We ran B1WC on Cu2GaAlSe4 (I-42m) and found that its volume per atom is 21 A^3/atom.
When YRu2GeP (I4mm) is calculated with SOGGA, the volume per atom is 16 A^3/atom.
We ran HSE06 on ScGe2SbS5 (Cm) and found that its volume per atom is 24 A^3/atom.
We ran r2SCAN on AuSb (P63/mmc) (remark: doubtful: two programs disagree under PBEsol) and found that its intrinsic resistivity at 300 K is 17 micro-ohm cm.
We ran PET-MAD-S 1.6 (machine-learned potential) on LaZr2Ir2 (I4/mmm) and found that its arithmetic mean of the Voigt and Reuss shear moduli is 18.94 GPa, its Hill-averaged Young's modulus is 53.84 GPa, its elastic modulus C11 is 168.0 GPa, its elastic modulus C12 is 94.37 GPa, its elastic modulus C13 is 85.92 GPa and its elastic modulus C33 is 163.2 GPa.
When Sr4Ti3O10 (I4/mmm) (+1% biaxial strain in the (001) plane) is calculated with LC-ωPBE+SOC, the calculated direct gap Eg,dir is 8.814 eV.
We ran CHGNet 0.3.0 (machine-learned potential) on Cr2Mn (Cmcm) and found that its volume per atom is 11 A^3/atom.
We ran HSE06 on SrLaAuGa (F-43m) (on the lattice of CaLaAuGa) and found that its calculated bandgap energy is 0.0 eV.
When ZnLi3 (Pm-3m) (on the lattice of ZnAg3) is calculated with LDA, the density of states within about 0.2 eV of the Fermi energy is 0.397 states/eV per atom and the average electron speed at the Fermi level is 7.656 10⁵ m/s.
When MgBe2Zn2Se5 (R3m) is calculated with PBEsol, the wavenumber of the lowest-lying optical phonon at the Brillouin zone centre (negative if imaginary) is 33.18 1/cm, the average electronic part of the relative permittivity is 6.305, the average lattice thermal conductivity at 300 K is 11.58 W m-1 K-1, the 300 K lattice thermal conductivity (LTC) transverse to the c axis is 14.37 W m-1 K-1, the average κL at 300 K (isotopically pure) is 12.44 W m-1 K-1 and the zero-frequency electronic refractive index (directional average) is 2.511.
When NiCoO2 (R-3m) (+3.6% biaxial strain in the (0001) plane, other dimensions held) is calculated with rigid-ion Morse (force field) (remark: without LO-TO splitting), the highest phonon wavenumber at q = 0 (without LO–TO splitting) is 785 1/cm.
We ran PBEsol on Na2LiRhH6 (P-3m1) and found that its Debye temperature derived from elastic moduli is 356.6 K.
When AuO (P42/mmc) is calculated with BLYP (remark: without LO-TO splitting), the highest phonon wavenumber at q = 0 (without LO–TO splitting) is 386 1/cm.
We ran TPSS on GaAl2Sb3 (P31m) and found that its calculated bandgap energy is 0.6 eV.
We ran PBEsol on MnPtNi4 (Cmmm) and found that its total magnetic moment per atom is 1.0 Bohr magnetons per atom.
We ran PET-OMAD-S (machine-learned potential) on ZrAuGa (F-43m) (remark: without LO-TO splitting) and found that its highest phonon wavenumber at q = 0 (without LO–TO splitting) is 200 1/cm.
We ran HSE06 on Cd3In3Bi3SeS2 (Cm) and found that its calculated bandgap energy is 0.0 eV.
When TaS2 (R-3m) (+6.75% shear strain between [11-20] and [1-100]) is calculated with rev-vdW-DF2, the density of states within about 0.2 eV of the Fermi energy is 0.500 states/eV per atom, the average electron speed at the Fermi level is 5.407 10⁵ m/s, the strain-induced change in total energy is 18.18 meV per atom and the shearing stress (τ) is 4.503 GPa.
When Ba2Ga3Si3In2 (C2) is calculated with HSE06 (remark: doubtful: it includes the strain energy of another functional's geometry), the mixing energy relative to BaGa3In and BaSi3In in the I4mm structure is 20.37 meV per atom.
In experiments on unstrained MgTe (P63mc), the volume is 33.00 Å³/atom (diffraction). We ran PBEsol on MgTe (Fm-3m) (+0.5% biaxial strain in the (001) plane) and found that its volume per atom is 26 A^3/atom.
When BaInBi (P3m1) is calculated with r2SCAN (remark: doubtful), the me* is 0.18 m₀.
We ran HSE06 on Sc2Mn3Sn (C2/m) and found that its volume per atom is 20 A^3/atom.
When GaAs2 (Pa-3) is calculated with PET-OMAD-S (machine-learned potential), the volume per atom is 20 A^3/atom.
When CsPbBiF6 (P312) is calculated with PBEsol, the elastic modulus C33 is 14.58 GPa, the elastic modulus C44 is 7.77 GPa, the Poisson's ratio from the Hill-averaged bulk and shear moduli is 0.349, the longitudinal wave velocity of the polycrystalline aggregate is 2.329 km/s, the transverse elastic wave velocity in the polycrystal is 1.123 km/s and the Debye temperature derived from elastic moduli is 129.7 K.